MGGAC run on GaInN5Sc3 (No. 44), -4.5% isotropic strain within the (001) plane finished: calculated band gap E_g = 1.22 eV
evGW0@r²SCAN run on Li2MoSe4 (No. 227) finished: calculated minimum vertical band gap = 1.398 eV
DFT (PBEsol) run on HfS2Se2Ta, 2D form, biaxial strain ε_∥ = +4.8% finished: DOS within ~0.2 eV of E_F = 0.445 states/eV per atom, strain energy per atom = 46.85 meV atom⁻¹, average in-plane stress (tensile positive) = 4.028 N/m
PET-OMat-S (machine-learned potential) run on GeHfNi (No. 11) finished: lowest zone-centre optic mode frequency (negative when imaginary) = 55.59 cm-1
DFT (r2SCAN) run on As4Ga3In5P4 (No. 8), +1.5% isotropic strain within the (010) plane finished: atomic volume = 25.4 Å3/atom
MACE-MPA-0+D3(BJ) (machine-learned potential) run on S5Zr (No. 63) (remark: without LO-TO splitting) finished: maximum zone-center phonon frequency (no LO-TO splitting) = 518 cm-1
DFT (PBEsol) run on CoNiAl2 (P4/mmm) finished: lowest zone-centre optic mode frequency (negative when imaginary) = 186.6 cm-1
hybrid DFT (HSE06) run on CdHgO5Zn3 (No. 160) (remark: doubtful: it includes the strain energy of another functional's geometry) finished: E_form = -1.10 eV/atom
DFT (PBEsol) run on BaHf2O6Sr (No. 123) finished: calculated minimum vertical band gap = 3.850 eV
PET-MAD-S 1.6 (machine-learned potential) run on Li2RaSe4Ti (No. 121) finished: E_form = -1.56 eV/atom
HSE06+D3 run on dimorphite (As4S3) (Pnma), -0.5% biaxial strain in the (001) plane finished: calculated minimum vertical band gap = 2.963 eV, strain energy per atom = -0.013 meV atom⁻¹, average in-plane normal stress (+ tensile, − compressive) = -0.004 GPa
SevenNet-0 (machine-learned potential) run on Co5Cu2 (No. 12) finished: isotropic shear modulus μ (Hill approximation) = 47.46 GPa, Young's modulus (Voigt–Reuss–Hill average) = 130.6 GPa, polycrystalline Poisson's ratio ν (Hill average) = 0.376, longitudinal acoustic velocity (polycrystalline average) = 5.156 km/s, transverse acoustic velocity v_T in polycrystalline form = 2.298 km/s, Debye characteristic temperature from elastic data = 345.7 K
SevenNet-l3i5 (machine-learned potential) run on Zr2Mo2CrC5 (R3m) finished: atomic volume = 11.0 Å3/atom
r²SCAN+SOC run on L12 Fe3Pt (No. 221) finished: DOS within ~0.2 eV of E_F = 0.964 states/eV per atom, maximum atom-resolved spin moment = 3.053 Bohr magnetons, magnitude of the largest atomic orbital magnetic moment = 0.086 Bohr magnetons; vs measured: ordered moment 2.7 μB (for Fe)
DFT (PBEsol) run on B4MnTa3 (No. 25), fixed TiTa3B4 cell finished: DOS within ~0.2 eV of E_F = 0.338 states/eV per atom, spin polarization near the Fermi level = 21.48 %, maximum atom-resolved spin moment = 2.151 Bohr magnetons
DFT (r2SCAN) run on AuCl4Na (No. 15) finished: E_form = -1.02 eV/atom